PBE gives O6 Te1 W1 (R-3, #148) (ε_biax = +1% in the (0001) plane) a static dielectric constant ε_0 of 37.
PBEsol gives the gallium aluminum nitride Ga2AlN3 (Imm2, #44) (uniaxially strained by +2% along [010]) a static dielectric constant ε_0 of 10.
PBEsol predicts that defect chalcopyrite CdGa2Se4 (I-4) has a static dielectric constant ε_0 of 11. Measurements on it find a static permittivity of 9.7 (in the basal plane).
r2SCAN gives NaCl-type TlI a static dielectric constant ε_0 of 17. Experimentally, TlI (orthorhombic, Cmcm) has a static permittivity of 20.7 (293 K, at 10 kHz).
PBE predicts that O8 Si1 Sn1 Zn4 (F-43m, #216) (remark: doubtful) has a static dielectric constant ε_0 of 17.
PBEsol gives ordered Sn0.5Si0.5O2 (Cmmm, #65) (ε_biax = -0.5% in the (001) plane) a static dielectric constant ε_0 of 13.
PBEsol predicts that w-BAs (ε_biax = +1.2% in the (0001) plane) has a static dielectric constant ε_0 of 10.
PBE predicts that ordered In0.5Al0.5N (R3m, #160) (remark: doubtful) has a static dielectric constant ε_0 of 12.
PBEsol predicts that ordered Ga0.5Sc0.5N (P-4m2, #115) has a static dielectric constant ε_0 of 12.
PBEsol gives NaCl-type SrSe (uniaxially strained by +2.4% along [001]) a static dielectric constant ε_0 of 12. Experiment gives unstrained SrSe (Fm-3m) a static permittivity of 8.5.
PBEsol gives β-Li3VO4 (ε_biax = +1.5% in the (001) plane) a static dielectric constant ε_0 of 7. When unstrained Li3VO4 (Pmn21) is measured, the static permittivity is 6.65 (powder, microwave dielectric measurement).
PBE+D3(BJ) predicts that the cadmium chloride CdCl2 (P-4m2, #115) has a static dielectric constant ε_0 of 8.